TM run on NbW2Mo (F-43m) finished: electronic density of states near the Fermi level (within about 0.4 eV) = 0.476 states/eV per atom
PBEsol run on CsRbSn4Br10 (I422) finished: calculated band gap = 2.26 eV
PBEsol run on ZrCu2Si2 (I4/mmm), (100) surface, 5.6 Å film finished: surface energy = 1.99 J/m^2
BEEF-vdW run on hexagonal MgB2 finished: electronic density of states near the Fermi level (within about 0.4 eV) = 0.217 states/eV per atom
HSEsol run on AuBi(10-10) slab (P63/mmc), 7.9 Å thick finished: calculated band gap = 0.00 eV
r2SCAN run on WMo10 (C2/m), (100) surface, 9.5 Å film finished: ⟨dNN⟩ = 2.648 angstrom, distance between the top and bottom atomic planes of the slab = 8.835 angstrom, separation of the closest pair of atoms = 2.544 angstrom
r2SCAN+D3(BJ) run on Mo4ReS8Se2 (Cm) finished: electronic density of states near the Fermi level (within about 0.4 eV) = 0.449 states/eV per atom
r2SCAN run on PdAu2Al6(001) slab (Immm), 19.0 Å thick finished: ⟨dNN⟩ = 2.552 angstrom, distance between the top and bottom atomic planes of the slab = 16.76 angstrom, separation of the closest pair of atoms = 2.516 angstrom
PBEsol run on Au3Cu7 (C2/m) finished: enthalpy of formation = -0.04 eV per atom
HSE06 run on Zr3TiVN5(010) slab (Imm2), 6.7 Å thick (remark: not the ground state) finished: work function Φ = 2.43 eV
r2SCAN+rVV10 run on FeAs2O (Pmc21), neutral copper interstitial (Cu_i), relative to the pure elements, supercell of 32 atoms finished: formation enthalpy = 1.17 eV
HSE06 run on MnPd2In(110) slab (Fm-3m), 6.7 Å thick (remark: doubtful) finished: spin polarization ratio near the Fermi energy = -18.29 %
HSE06 run on TaWMoSi6(110) slab (I4mm), 9.1 Å thick finished: work function Φ = 4.26 eV
PBEsol run on Mg3ZnO4 (C2/m), neutral magnesium vacancy defect (Vac_Mg) (site 3 of 3), relative to the pure elements, supercell of 32 atoms (remark: doubtful) finished: formation enthalpy = 8.00 eV
r2SCAN+SOC run on Ba2Cd (I4/mmm) finished: cell volume per atom = 47.4 Å3/atom [observed: volume 46.23 Å³/atom (diffraction)]
PBEsol run on LiYbO2, (001)-oriented film, ~7 Å thick, outermost Yb replaced by Y (remark: 4f levels left out) finished: E_vac − E_CBM = 1.37 eV